Calculated properties

- SnCoC₄O₄Cl₃ in R3, no. 146: r2SCAN+rVV10 atomic volume 19.4 Å³/atom
- Hg₃S₂ in C2/c, no. 15: HSE06+D3 atomic volume 23.6 Å³/atom
- MoNaSi₂O₆ in P-1, no. 2: HSE06 atomic volume 11.2 Å³/atom
- AuRbCs₂Ge₄ in Pmn2₁, no. 31: r2SCAN+rVV10 atomic volume 34.4 Å³/atom
- K2Mo3S13 in Cm: r²SCAN atomic volume 26.2 Å³/atom
- Ag₃RbCs₂ in P-3m1, no. 164: r²SCAN atomic volume 52.2 Å³/atom
- SnAg₂BaSe₄ in I222, no. 23: r2SCAN+rVV10 atomic volume 27.8 Å³/atom; vs observed: volume = 27.81 Å³/atom (298 K, diffraction)
- NaH in P63/mmc: PBE atomic volume 16.6 Å³/atom; vs observed: NaH (Fm-3m): volume = 14.53 Å³/atom (diffraction)